Zn$_2$PbMgSe$_2$S$_2$ (space group Cm)
functional: HISS+SOC
computed smallest direct gap: 2.881 eV
hole mass (harmonic mean over directions): 0.743 m_e

monoclinic WO$_3$ (space group P2$_1$/c), biaxially strained by +1.5% in the (010) plane, cell otherwise fixed
functional: GGA-PBEsol
computed smallest direct gap: 1.261 eV
experiment: unstrained WO3 (P21/c): smallest direct gap 3.5 eV (direct optical gap, photoelectrochemical)

Zn$_2$KI$_5$ (space group C2)
functional: GGA-PBEsol
computed smallest direct gap: 2.873 eV

keatite (SiO$_2$), +0.75% axial strain in the [001] direction
functional: HSE06 hybrid DFT
computed smallest direct gap: 7.490 eV
experiment: unstrained SiO2 (P42/mnm): optical gap 8.75 eV (single crystal, 290 K, optical absorption threshold)